rev-vdW-DF2 predicts that NbWSiC$_3$ (P3m1, No. 156) has a V/N of 12 Å³/atom.
r²SCAN predicts that Mg3Rh2Cu (Cmmm) has a V/N of 15 Å³/atom.
r²SCAN gives AgInSnTe$_3$Se (P1, No. 1) a V/N of 34 Å³/atom.
r²SCAN gives VTi$_3$Si$_2$Ge$_2$ (Pm, No. 6) a V/N of 15 Å³/atom.
DFT-LDA gives InGaS$_2$ (R3m, No. 160) (+0.5% uniaxial strain along [0001]) a V/N of 23 Å³/atom.
optB86b-vdW predicts that tetradymite-type Bi$_2$Te$_2$Se (R-3m, No. 166) (+1.5% uniaxial strain along [1-100]) has a V/N of 33 Å³/atom.
rVV10 gives methane (I-43m, No. 217) (at 2 GPa) (remark: doubtful: two programs disagree under rVV10) a V/N of 7 Å³/atom.
r²SCAN gives ZrPd$_5$As (P4/mmm, No. 123) a V/N of 16 Å³/atom.
r²SCAN predicts that cubic BaSnO3 (Pm-3m) has a V/N of 14 Å³/atom. When BaSnO3 (Pm-3m) is measured, the volume is 13.87 Å³/atom (diffraction).
PET-OMat-S+D3(BJ) (machine-learned potential) predicts that zinc fluoride (R-3m, No. 166) has a V/N of 12 Å³/atom. When ZnF2 (P42/mnm) is measured, the volume is 11.56 Å³/atom (293 K, diffraction).
GGA-PBEsol gives wurtzite SiGe (at 3 GPa) a V/N of 20 Å³/atom.
PET-OMat-S (machine-learned potential) gives Sr$_2$NbSnO$_6$ (I4/m, No. 87) a V/N of 14 Å³/atom.
PET-OMat-S (machine-learned potential) predicts that CuGe$_2$Sb$_3$ (Cm, No. 8) has a V/N of 29 Å³/atom.
r²SCAN predicts that SrHfF$_6$ (Fm-3m, No. 225) has a V/N of 22 Å³/atom. In experiments on SrHfF6 (P21/c), the volume is 15.94 Å³/atom (293 K, diffraction).
SevenNet-0 (machine-learned potential) predicts that CaSnS$_2$ (P4/mmm, No. 123) (-1.5% biaxial strain in the (001) plane) has a V/N of 24 Å³/atom.
r²SCAN predicts that Sr2Si3Al5 (P-4m2) has a V/N of 21 Å³/atom.
HISS+SOC gives La$_2$IrAg (P4/mmm, No. 123) a V/N of 25 Å³/atom.
GGA-PBEsol predicts that PbCd$_4$Te$_5$ (Imm2, No. 44) has a V/N of 36 Å³/atom.
MACE-MPA-0 (machine-learned potential) predicts that Be$_2$PN$_3$ (Cmc2$_1$, No. 36) has a V/N of 8 Å³/atom.
HSE gives SnSi$_6$C (Pm, No. 6) (-0.75% biaxial strain in the (100) plane) a V/N of 18 Å³/atom.
GGA-PBEsol gives CaLi (Pm-3m) a V/N of 31 Å³/atom.
HSE predicts that Zn$_2$SiSeS$_3$ (P1, No. 1) has a V/N of 21 Å³/atom.
SevenNet-0 (machine-learned potential) gives CdIn$_2$SnO$_6$ (R3, No. 146) (+3% uniaxial strain along [1-100]) a V/N of 14 Å³/atom.
vdW-DF-cx predicts that LiVN$_2$ (I-42d, No. 122) has a V/N of 11 Å³/atom.